Cu6ZrSi2 [#123] by r2SCAN+rVV10 -> density ρ 7.55 g cm⁻³, ΔE vs. competing phases 46 meV atom⁻¹, energy of cohesion 4.75 eV per atom, N(EF) 0.34 per eV per atom
AgPt2Se4 [P2/m] by r2SCAN+rVV10 -> K0 81 GPa
AlGaBaSe4 [#125] by DD-RSH-CAM with spin-orbit coupling -> computed band gap 3.4 eV
CuHf2Si4 [#63], (0 1 0) surface by r2SCAN meta-GGA -> work function Φ 4.2 eV
Ga2Ca5As6 [#55] by HSE06 hybrid DFT -> cell volume per atom 24 Å3/atom [experiment: volume = 23.90 Å³/atom (diffraction)]
InAgTe2 [#122] by HSE06+D3 -> ΔEf -0.3 eV per atom [experiment: formation enthalpy = -123 kJ/mol, or -0.3187 eV/atom]
LaCa2Si4 [#71] by r2SCAN meta-GGA -> elongation of the Wulff shape 1.22, flatness of the equilibrium crystal shape 1.14, area fraction of the dominant facet family in the Wulff shape 58 %, area-weighted mean surface energy from the Wulff construction 0.699 J m-2, nanoparticle formation energy (size 5 nm) -0.512 eV per atom, equilibrium crystal shape (ECS) sphericity Ψ 0.88
zinc blende BeS by r2SCAN, for its lowest face -> surface energy 0.70 J m-2, surface ionization energy 6.76 eV
AlNi2Tb [#194], (0001) surface by r2SCAN meta-GGA -> r2SCAN-calculated adsorption energy E_ads for CO -2.45 eV
MoSc15Bi16O48 [#146] by r2SCAN meta-GGA -> cell volume per atom 14 Å3/atom
Fe7Ti [#229], (1 1 0) surface by r2SCAN meta-GGA -> surface energy σ 2.4 J m-2
WTaAgO6 [#46] by r2SCAN meta-GGA -> ΔEf -2.2 eV per atom
La2Au5Ge3 [Ibam], (120) surface by r2SCAN meta-GGA -> meta-GGA (r2SCAN) adsorption energy for *H -0.34 eV, r2SCAN-calculated adsorption energy E_ads for OOH 2.255 eV, difference in adsorption energy (H minus OOH) at the r2SCAN level -2.59 eV
Ag2Ga2Te3S [C2] by r2SCAN+rVV10 -> magnetization M 0.0 μB per atom
GaInCu2Te4 [#82] by the study of doping limits (r2SCAN, against HSE06's band edges) -> n-type doping limit below the conduction band minimum 0.429 eV, p-type doping limit above the VBM -0.30 eV
PdZr2Ge [#11], (1 0 0) surface, slab: large by BEEF-vdW, on RPBE's structures -> BEEF-vdW carbon adsorption energy E_ads 1.09 eV, BEEF-vdW-computed energy of adsorption for CH3 0.73 eV, ΔE_C* − ΔE_CH3* (BEEF-vdW) 0.35 eV